First-principles data

We ran HSEsol on Li2CaSnGeTe3Se (R3m) and found that its magnetic moment is 0.00 μB per atom. We ran r²SCAN on orthorhombic Cd₃Pb₂O₇ (Cmc2₁, No. 36) and found that its density is 8.72 g/cc, its energy relative to competing phases is 29 meV atom⁻¹ and its cohesive energy of the solid is 3.49 eV atom⁻¹. When Mo7Tc (Im-3m) (spin-orbit: if heavy) is calculated with r²SCAN, the ρph(300 K) along the best-conducting direction (r2SCAN, SOC-corrected where applicable) is 14.19 micro-ohm cm, the resistivity along the most resistive direction divided by that along the least resistive (r²SCAN, any spin-orbit correction included) is 1.00, the phonon-limited resistivity at 77 K from the Ziman formula (r2SCAN, including any spin-orbit correction) is 1.69 micro-ohm cm, the d ln ρe-ph/dT at room temperature (r2SCAN, SOC-corrected where applicable) is 0.375 % per K, the Drude momentum relaxation time of electrons at room temperature in r2SCAN, with any spin-orbit coupling correction included is 7.4 fs and the plasma frequency (r2SCAN, with any SOC correction) is 6.82 eV. Experimentally, SrTiO3 (isometric, Pm-3m) has a density of 5.13 g/cm³ (single crystal). When antiferrodistortive strontium titanium oxide is calculated with r²SCAN+rVV10, the density is 5.15 g/cc, the energy relative to competing phases is -53 meV atom⁻¹ and the cohesive energy of the solid is 6.61 eV atom⁻¹. When rhombohedral tin(II) selenide (123̄2) (R3m, No. 160) is calculated with r²SCAN+rVV10, the surface energy γ is 0.36 J m⁻². When KNbO3 (orthorhombic perovskite, Amm2) is measured, the formation enthalpy is -1336 kJ/mol, or -2.769 eV/atom (powder, 298 K, oxide melt solution calorimetry with thermochemical cycle). When rhombohedral potassium metaniobate is calculated with r²SCAN, the ΔHf is -2.78 eV atom⁻¹. When CoTi4N3 (P63/mmc) (wavelength: 555, thickness: 200) is calculated with r²SCAN, from the optical spectrum, the conduction-electron plasma energy is 2.14 eV. In experiments on BiCrO3 (perovskite, C2/c), the density is 8.715 g/cm³ (from unit-cell volume). When rhombohedral bismuth chromite (R3c, No. 161) is calculated with r²SCAN+U, the density is 8.58 g/cc and the energy relative to competing phases is 18 meV atom⁻¹. When trigonal Ta₃Ti₃SrBa₂Na₃O₁₈ (P3m1, No. 156) is calculated with r²SCAN+rVV10, the atomic volume is 12.3 Å³/atom. When Na3V5O12 (Ia-3d) is calculated with r²SCAN+U, the G is 51 GPa and the Young's modulus (Y) is 129 GPa. We ran DD-r²SCANH with spin-orbit coupling on RuN3F2 (C2/m) and found that its energy by which the lowest direct gap exceeds the band gap with the DD-r2SCANH functional is 0.28 eV. We ran r²SCAN on cubic Sn₄Cu₄HfLu₃ (P4̄3m, No. 215) and found that its density is 9.57 g/cc, its energy relative to competing phases is 7 meV atom⁻¹, its cohesive energy of the solid is 4.53 eV atom⁻¹ and its Fermi-level density of states is 0.21 per eV per atom. When the (100) surface of BiRuTe (P21/c) is calculated with r²SCAN+rVV10, the electron work function is 4.48 eV. We ran r²SCAN+rVV10 on cubic SnCuRhZr (F4̄3m, No. 216) and found that its ΔHf is -0.59 eV atom⁻¹. We ran HSE06, with r²SCAN's spin-orbit correction and a shift set by hand on In3AsP2 (Imm2) (wavelength: 670, thickness: 2000, diameter: 20, bias: 3, gap: HSE06, bands: semilocal, shift: 0.55) (remark: with an input set by hand) and found that its computed photodiode band gap is 1.48 eV. We ran r²SCAN on orthorhombic NiGd₃Sb₃ (Imm2, No. 44) and found that its G is 43 GPa and its Young's modulus (Y) is 107 GPa.